[r2SCAN+D3(BJ)-ATM] tetragonal AgSrSCl (#129), -2.4% uniaxial deformation along [001]: calculated minimum direct energy gap = 1.692 eV
[r2SCAN meta-GGA] hexagonal BiBaLi (#187): atomic volume = 34.0 Å³ per atom
[DFT (PBEsol)] tetragonal Fe2LaC2 (#139), +1.5% (001) biaxial strain: lowest zone-center optical phonon frequency (negative if imaginary) = 102.1 cm^-1
[vdW-DF-cx] ZnSe (P3m1), +2% biaxial strain in the (0001) plane: strain energy = 6.378 meV/atom, average in-plane stress (tensile positive) = 2.193 GPa
[DFT (PBEsol)] cubic ordered Mg0.25Hg0.75S (#215): atomic volume = 24.7 Å³ per atom
[DD-r2SCANH] monoclinic MnMgSe2 (#8) (remark: not the ground state): highest spin magnetic moment among all atomic sites = 4.589 Bohr magnetons
[DSH] monoclinic Hg3SbI3 (#6): calculated minimum direct energy gap = 1.219 eV
[DFT-LDA] hexagonal TiZrBSe (#187): DOS near EF (about ±0.2 eV) = 0.521 states/eV per atom
[PBE0] monoclinic ordered AlSCl0.5Br0.5 (#8): calculated energy band gap = 5.18 eV
[HSE06 hybrid DFT] monoclinic NbAlO4, +1% (001) biaxial strain: calculated energy band gap = 5.09 eV
[DFT (PBEsol)] hexagonal PdSrSi (#194): bulk modulus B0 = 72 GPa
[DFT (PBEsol)] tetragonal ordered In0.25Ga0.5Al0.25As (#82) (remark: without LO-TO splitting): top zone-centre optical mode = 339 cm^-1
[rev-vdW-DF2] r-BS (remark: without LO-TO splitting): top zone-centre optical mode = 1031 cm^-1 [measured: highest zone-centre phonon = 1047 cm⁻¹ (rhombohedral, gamma-GaS type, powder, 300 K, Raman spectroscopy)]
[HSE06 hybrid DFT] orthorhombic PbGe3Si (#44): atomic volume = 25.4 Å³ per atom
[HISS] tetragonal PbCdP2 (#122), at the lattice parameters of CdGeP2: calculated energy band gap = 1.07 eV
[r2SCAN meta-GGA] palmierite-type V2Sr3O8, -3.6% (0001) biaxial strain: mean high-frequency relative permittivity = 3.704, orientationally averaged refractive index in the long-wavelength limit = 1.925, birefringence Δn (ne − no) = 0.008